Calculated properties

With PBEsol, we obtain for rhombohedral CdS (R3m, #160) a theoretical smallest direct gap of 1.075 eV. As measured, CdS (P63mc) has a band gap of 2.42 eV (bulk).
With HSE06, we obtain for tetragonal Ta$_{8}$Ge$_{3}$C (P422, #89) (remark: without LO-TO splitting) a highest zone-center phonon frequency of 344 cm-1.
With HSE06, we obtain for orthorhombic TiMoRu$_{2}$ (Cmcm, #63) a density of states within about 0.2 eV of the Fermi level of 0.573 states/eV per atom.
With r2SCAN, we obtain for tetragonal CuInSiS$_{4}$ (I$\bar{4}$, #82) (+1% (001) biaxial strain) a lowest optical phonon at the zone centre (negative if imaginary) of 83.93 cm⁻¹, a mean electronic relative permittivity of 6.231 and a long-wavelength refractive index (mean over directions) of 2.496.
Calculations on orthorhombic W$_{2}$Nb$_{2}$CN$_{3}$ (Amm2, #38) with HISS yield a theoretical band gap of 0.0 eV.
With r2SCAN+D3(BJ), we obtain for Hf2NbSe6 (R-3) a lowest optical phonon at the zone centre (negative if imaginary) of 67.70 cm⁻¹.
With PBEsol, we obtain for CuAu (P-3m1) (on the lattice of PtAu) a density of states within about 0.2 eV of the Fermi level of 0.317 states/eV per atom, a mean Fermi velocity of 10.53 10⁵ m/s, a Drude plasma energy (mean over directions) of 7.769 eV, a Drude plasma energy (in the basal plane) of 8.598 eV, a Drude plasma energy (along c) of 5.764 eV and a resistivity times mean free path, ρλ (mean over directions) of 8.957 10⁻¹⁶ Ω m².
With vdW-DF3-opt2, we obtain for beta-NbH a formation energy of -0.3 eV/atom.
With PBEsol, we obtain for cubic La$_{4}$Se$_{3}$O (Pm$\bar{3}$m, #221) a bulk modulus of 84 GPa.
With r2SCAN, we obtain for Ca2HfZrSbP3 (Pm) (at 2 GPa) a lattice constant a of 6.774 Å, a lattice constant b of 3.884 Å, a lattice constant c of 7.124 Å, a density of 5.271 g/cm³, a mean distance to the nearest neighbour of 2.713 Å and a shortest distance from Hf to its first shell of neighbours of 2.600 Å.
With PBEsol, we obtain for CrB-type YSi (Cmcm, #63) (-1.5% (100) biaxial strain) a volume of 21 Å³/atom.
Calculations on ZnS (P63mc) (at 10 GPa) with PBEsol yield a theoretical band gap of 2.5 eV. Experiment gives ZnS (zincblende, F-43m) at ambient pressure a band gap of 3.85 eV (19 K, measured value quoted from literature).
With PET-OMat-S (machine-learned potential), we obtain for hexagonal Mg$_{2}$CoAl$_{3}$ (P6$_{3}$/mmc, #194) a volume of 16 Å³/atom.
Calculations on trigonal ZrPdTe$_{4}$ (P$\bar{3}$m1, #164) with OFR2 yield a theoretical band gap of 0.0 eV.
With r2SCAN+SOC, we obtain for full-Heusler MnFe$_{2}$Si (+0.75% uniaxial strain parallel to [001]) a density of states within about 0.2 eV of the Fermi level of 0.866 states/eV per atom, a largest spin moment on one atom of 2.836 μB and a largest orbital moment on one atom, in size of 0.018 μB.
Calculations on tetragonal HfAl$_{2}$Mn$_{3}$ (P4/mmm, #123) ([100]–[001] shear strain: +5.4%) with TASK yield a density of states within about 0.2 eV of the Fermi level of 0.555 states/eV per atom, a spin polarisation near the Fermi level of -39.97 % and a largest spin moment on one atom of 3.697 μB.
Calculations on MgAl2Se4 (I-42m) with rev-vdW-DF2 (remark: without LO-TO splitting) yield a highest zone-center phonon frequency of 406 cm-1.
Calculations on monoclinic Ba$_{4}$SiGeS$_{4}$Se$_{4}$ (Pm, #6) (-0.75% uniaxial strain parallel to [010]) with PBEsol+D3 yield a theoretical band gap of 2.1 eV.
Calculations on trigonal Hf$_{2}$Zr$_{2}$CN$_{3}$ (P$\bar{3}$m1, #164) with r2SCAN yield a lattice constant a of 3.188 Å, a lattice constant c of 10.97 Å, a density of 10.20 g/cm³ and a mean distance to the nearest neighbour of 2.281 Å.
Calculations on monoclinic LaLuNSeF (C2/m, #12) with HSE06 (remark: doubtful: it includes the strain energy of another functional's geometry) yield an energy of mixing from La2NSeF and Lu2NSeF in the C2/m structure of 55.43 meV/atom.
With PBEsol, we obtain for θ-Al$_{2}$O$_{3}$ (C2/m, #12) (under 4.5 GPa pressure) a volume of 9 Å³/atom. As measured, Al2O3 (C2/m) at ambient pressure has a volume of 9.37 Å³/atom (diffraction).
With PBEsol, we obtain for chalcopyrite ZnGeP$_{2}$ (I$\bar{4}$2d, #122) a lowest optical phonon at the zone centre (negative if imaginary) of 92.65 cm⁻¹, a mean lattice thermal conductivity at 300 K of 39.90 W/(m K), a lattice thermal conductivity across the c axis at 300 K of 39.05 W/(m K), a lattice thermal conductivity along the c axis at 300 K of 41.62 W/(m K) and a mean lattice thermal conductivity at 300 K with a single isotope of each element of 44.36 W/(m K). Experiment gives ZnGeP2 (I-42d) a thermal conductivity of 36 W/(m K) (chalcopyrite, single crystal), a thermal conductivity of 35 W/(m K) (in the basal plane, 300 K) and a thermal conductivity of 36 W/(m K) (chalcopyrite, single crystal, along c).
Calculations on tetragonal Na$_{2}$Te (P4/nmm, #129) with PBEsol (remark: without LO-TO splitting) yield a highest zone-center phonon frequency of 208 cm-1.
Calculations on monoclinic CuAgB$_{2}$S$_{2}$Se$_{2}$ (C2, #5) (+1.6% (010) biaxial strain) with PET-OMat-S (machine-learned potential) yield an energy relative to the unstrained cell of 2.507 meV/atom and a mean in-plane stress, positive in tension of 1.514 GPa.
Calculations on tetragonal SrAl$_{2}$Te$_{4}$ (I422, #97) (-1.5% (001) biaxial strain) with rVV10 yield a theoretical smallest direct gap of 1.275 eV.
Calculations on hcp Ni (P6$_{3}$/mmc, #194) with r2SCAN+rVV10 yield a net magnetic moment of 0.7 μB/atom. When Ni (Fm-3m) is measured, the saturation moment per atom is 0.6 μB (bulk).
Calculations on tetragonal CaRh$_{2}$TlGe (I4mm, #107) (under 5 GPa pressure) with PBEsol yield a density of states within about 0.2 eV of the Fermi level of 0.392 states/eV per atom.
With r2SCAN, we obtain for tetragonal LiFeBr$_{4}$ (I$\bar{4}$, #82) (at the lattice parameters of LiFeCl$_{4}$) a mean distance to the nearest neighbour of 2.358 Å and a mean distance from the Br site to its 2 nearest neighbours of 2.399 Å.
With r2SCAN-L, we obtain for tetragonal VPd$_{2}$Zn (P4/mmm, #123) a formation energy of -0.3 eV/atom.
With LDA, we obtain for CuNiSn4 (R-3m) a density of states within about 0.2 eV of the Fermi level of 0.375 states/eV per atom.
Calculations on rhombohedral GePb$_{3}$C$_{3}$Sn (R3m, #160) with LDA yield a theoretical band gap of 0.0 eV.
Calculations on orthorhombic GdYMn$_{2}$Fe$_{2}$Si$_{4}$ (C222, #21) with PBEsol yield a mean distance from Gd to its 16 nearest neighbours of 3.081 Å.